Simulation summary

Calculations on cubic Sr2SbPO6 (Fm-3m, #225) with MACE-MPA-0 (machine-learned potential) yield a formation energy of -2.22 eV per atom. With DFT-LDA, we obtain for tetragonal MgLaAlO4 (I4mm, #107) a calculated band gap of 2.14 eV. With r2SCAN meta-GGA, we obtain for Heusler MnNi2Ge a density of states within about 0.2 eV of the Fermi level of 0.544 states/eV per atom, a mean Fermi velocity of 5.056 10⁵ m/s, a spin polarisation near the Fermi level of -24.79 %, a shear modulus (Hill average) of 35.33 GPa, a Young's modulus (Hill average) of 99.26 GPa and an elastic constant C11 of 181.8 GPa. Calculations on BaSrHf2O6 (Imm2) (+3.38% shear strain between [100] and [010]) with MACE-MPA-0 (machine-learned potential) yield an energy relative to the unstrained cell of 4.554 meV/atom and a shear stress of 2.995 GPa. With GGA-PBEsol, we obtain for Ti4Pt3NiGe4 (R3m) (-1.5% biaxial strain in the (0001) plane) a calculated smallest direct gap of 1.232 eV. Calculations on tetragonal MgPbO2 (P4mm, #99) with DFT-LDA yield a calculated band gap of 1.45 eV. With GGA-PBEsol, we obtain for HfTiSe4 (R-3m) a density of states within about 0.2 eV of the Fermi level of 0.554 states/eV per atom. Calculations on orthorhombic Ti2TaCo6Al3 (Pmm2, #25) (+1% biaxial strain in the (001) plane) with GGA-PBEsol yield a magnetic moment of 0.04 μB per atom. Calculations on hexagonal SbTaC2 (P63mc, #186) with GGA-PBEsol (remark: doubtful: it relaxed to a cell whose proportions differ from the given one's by over 8%) yield a formation energy of 0.74 eV per atom. With GGA-PBEsol, we obtain for GaAl2Sb3 (P3m1) (+2.4% biaxial strain in the (10-10) plane) a volume of 30.0 Å³ per atom. With r2SCAN meta-GGA, we obtain for monoclinic HfTiGeSi3 (C2, #5) a density of states within about 0.2 eV of the Fermi level of 0.325 states/eV per atom. With GGA-PBE, we obtain for ilmenite NaNbO3 a volume of 13.3 Å³ per atom. Experimentally, it has a volume of 12.83 Å³/atom (diffraction). Calculations on trigonal HfZrVN3 (P-3m1, #164) with MACE-MPA-0 (machine-learned potential) yield a lowest optical phonon at the zone centre (negative if imaginary) of 73.39 cm⁻¹. With GGA-PBE, we obtain for cubic PtSi (Fm-3m, #225) (remark: doubtful: it includes the strain energy of another functional's geometry) an energy relative to the Pnma structure of 340.4 meV/atom. With GGA-PBE, we obtain for orthorhombic WVSi2 (Pmc21, #26) a density of 8.708 g/cm³, a mean distance to the nearest neighbour of 2.459 Å, a lattice constant a of 4.049 Å, a lattice constant b of 4.730 Å, a lattice constant c of 5.793 Å and a mean distance from the V site to its 7 nearest neighbours of 2.548 Å. With EAM (force field), we obtain for tetragonal Fe2CoNi (P4mm, #99) a lowest optical phonon at the zone centre (negative if imaginary) of 51.55 cm⁻¹. With GGA-PBEsol, we obtain for cubic Cu3Co (Fm-3m, #225) (on the lattice of Cu3Al) a density of states within about 0.2 eV of the Fermi level of 1.494 states/eV per atom, a mean Fermi velocity of 1.697 10⁵ m/s, a spin polarisation near the Fermi level of -76.49 % and a largest spin moment on one atom of 1.469 μB. Calculations on trigonal Ba3Si6N2O12 (P-3, #147) (-2% uniaxial strain along [1-100]) with r2SCAN meta-GGA yield an electron effective mass of 0.51 electron masses. With r2SCAN meta-GGA, we obtain for orthorhombic ThAl (Cmcm, #63) (+2.4% uniaxial strain along [100]) a volume of 27.2 Å³ per atom. With MACE-MPA-0 (machine-learned potential), we obtain for orthorhombic Hg2STe (Pmmn, #59) a volume of 25.8 Å³ per atom. Calculations on monoclinic CoPt3Ni4Si8 (Cm, #8) (-0.5% uniaxial strain along [001]) with GGA-PBEsol yield a volume of 12.9 Å³ per atom. With rVV10, we obtain for alpha-PbO (P4/nmm) (-1.5% biaxial strain in the (001) plane) a calculated band gap of 1.09 eV. As measured, unstrained PbO (tetragonal alpha-PbO, P4/nmm) has a band gap of 1.9 eV (optical measurement). Calculations on rhombohedral AuNbCGe (R3m, #160) with PET-MAD-S 1.6 (machine-learned potential) yield a bulk modulus of 123 GPa. With PET-OMAD-S (machine-learned potential), we obtain for KAu2BN2 (I4/mmm) (remark: without LO-TO splitting) a highest zone-center phonon of 1658 cm⁻¹.